Simulation summary

When lanthanum nickel carbide (No. 38) is calculated with r2SCAN, the plasma frequency is 3.2 eV, the Fermi velocity vF (rms) is 0.32 ×10⁶ m/s, the ω_log is 28 meV, the α²F(ω)/ω-weighted RMS phonon energy is 44 meV, the EPC constant λ × second moment of the phonon energy ⟨ω²⟩ is 1500 meV² and the phonon energy at which the cumulative electron-phonon coupling λ(ω) reaches half its total is 36 meV. When iridium monoboride (No. 63) is calculated with PBEsol+SOC, the plasma frequency is 3.4 eV, the Fermi velocity vF (rms) is 0.66 ×10⁶ m/s, the ω_log is 16 meV, the α²F(ω)/ω-weighted RMS phonon energy is 34 meV, the EPC constant λ × second moment of the phonon energy ⟨ω²⟩ is 170 meV² and the phonon energy at which the cumulative electron-phonon coupling λ(ω) reaches half its total is 13 meV. When PdNiGe (No. 129) is calculated with r2SCAN, the plasma frequency is 3.4 eV, the Fermi velocity vF (rms) is 0.62 ×10⁶ m/s, the density of states at the Fermi level for both spins is 0.16 per eV per atom, the electron–phonon coupling constant λ is 0.12, the transport electron-phonon coupling constant is 0.13 and the phonon energy at 50% of the integrated transport EPC strength λtr is 12 meV. When GaNi2Mg3 (No. 227) is calculated with r2SCAN, the plasma frequency is 4.3 eV, the Fermi velocity vF (rms) is 0.53 ×10⁶ m/s, the density of states at the Fermi level for both spins is 0.39 per eV per atom, the electron–phonon coupling constant λ is 0.19, the transport electron-phonon coupling constant is 0.19 and the phonon energy at 50% of the integrated transport EPC strength λtr is 19 meV. We ran PBEsol+SOC on SnGaNi (No. 216) and found that its plasma frequency is 7.1 eV, its Fermi velocity vF (rms) is 1.00 ×10⁶ m/s, its ω_log is 14 meV, its α²F(ω)/ω-weighted RMS phonon energy is 17 meV, its EPC constant λ × second moment of the phonon energy ⟨ω²⟩ is 97 meV² and its phonon energy at which the cumulative electron-phonon coupling λ(ω) reaches half its total is 16 meV. We ran r2SCAN on Sn6NiTm2 (No. 65) and found that its Drude plasma frequency in the a direction is 5.7 eV, its ħω_p,b is 2.8 eV and its plasma frequency ωp along c is 5.0 eV. We ran r2SCAN on CuGeAsTe (No. 160) and found that its plasma frequency is 2.6 eV, its Fermi velocity vF (rms) is 0.51 ×10⁶ m/s, its density of states at the Fermi level for both spins is 0.24 per eV per atom, its electron–phonon coupling constant λ is 0.27, its transport electron-phonon coupling constant is 0.30 and its phonon energy at 50% of the integrated transport EPC strength λtr is 12 meV. We ran r2SCAN on NiZr4P (No. 124) and found that its plasma frequency is 2.7 eV, its Fermi velocity vF (rms) is 0.26 ×10⁶ m/s, its ω_log is 16 meV, its α²F(ω)/ω-weighted RMS phonon energy is 19 meV, its EPC constant λ × second moment of the phonon energy ⟨ω²⟩ is 200 meV² and its phonon energy at which the cumulative electron-phonon coupling λ(ω) reaches half its total is 18 meV. We ran r2SCAN on Pd2CaGe2 (No. 139) and found that its plasma frequency is 5.5 eV, its Fermi velocity vF (rms) is 0.66 ×10⁶ m/s, its density of states at the Fermi level for both spins is 0.50 per eV per atom, its electron–phonon coupling constant λ is 0.60, its transport electron-phonon coupling constant is 0.64 and its phonon energy at 50% of the integrated transport EPC strength λtr is 9.1 meV. When it is measured, the electron–phonon coupling constant is 0.51 (by McMillan's formula, inverted McMillan formula from Tc and the Debye temperature). We ran r2SCAN on BaCu2Sb2 (P4/nmm) and found that its plasma frequency is 4.5 eV, its Fermi velocity vF (rms) is 0.79 ×10⁶ m/s, its ω_log is 10 meV, its α²F(ω)/ω-weighted RMS phonon energy is 12 meV, its EPC constant λ × second moment of the phonon energy ⟨ω²⟩ is 41 meV² and its phonon energy at which the cumulative electron-phonon coupling λ(ω) reaches half its total is 11 meV. We ran r2SCAN on InAuDy (No. 189) and found that its plasma frequency is 3.4 eV, its Fermi velocity vF (rms) is 0.56 ×10⁶ m/s, its ω_log is 7.3 meV, its α²F(ω)/ω-weighted RMS phonon energy is 9.7 meV, its EPC constant λ × second moment of the phonon energy ⟨ω²⟩ is 28 meV² and its phonon energy at which the cumulative electron-phonon coupling λ(ω) reaches half its total is 7.7 meV. When VHoB4 (No. 55) is calculated with PBEsol, the plasma frequency is 1.8 eV, the Fermi velocity vF (rms) is 0.27 ×10⁶ m/s, the density of states at the Fermi level for both spins is 0.16 per eV per atom, the electron–phonon coupling constant λ is 0.14, the transport electron-phonon coupling constant is 0.15 and the phonon energy at 50% of the integrated transport EPC strength λtr is 44 meV. We ran r2SCAN on CaCu4Al8 (I4/mmm) and found that its plasma frequency is 4.6 eV, its Fermi velocity vF (rms) is 0.77 ×10⁶ m/s, its density of states at the Fermi level for both spins is 0.20 per eV per atom, its electron–phonon coupling constant λ is 0.19, its transport electron-phonon coupling constant is 0.20 and its phonon energy at 50% of the integrated transport EPC strength λtr is 24 meV. We ran r2SCAN on Al3Ni2Y (No. 191) and found that its Drude plasma frequency in the a direction is 3.6 eV and its plasma frequency ωp along c is 4.7 eV. We ran r2SCAN on RhTiMg (No. 129) and found that its plasma frequency is 3.3 eV, its Fermi velocity vF (rms) is 0.36 ×10⁶ m/s, its density of states at the Fermi level for both spins is 0.51 per eV per atom, its electron–phonon coupling constant λ is 0.29, its transport electron-phonon coupling constant is 0.26 and its phonon energy at 50% of the integrated transport EPC strength λtr is 27 meV. When PtSrGe (No. 198) is calculated with PBEsol+SOC, the plasma frequency is 2.6 eV, the Fermi velocity vF (rms) is 0.56 ×10⁶ m/s, the ω_log is 10 meV, the α²F(ω)/ω-weighted RMS phonon energy is 14 meV, the EPC constant λ × second moment of the phonon energy ⟨ω²⟩ is 41 meV² and the phonon energy at which the cumulative electron-phonon coupling λ(ω) reaches half its total is 11 meV.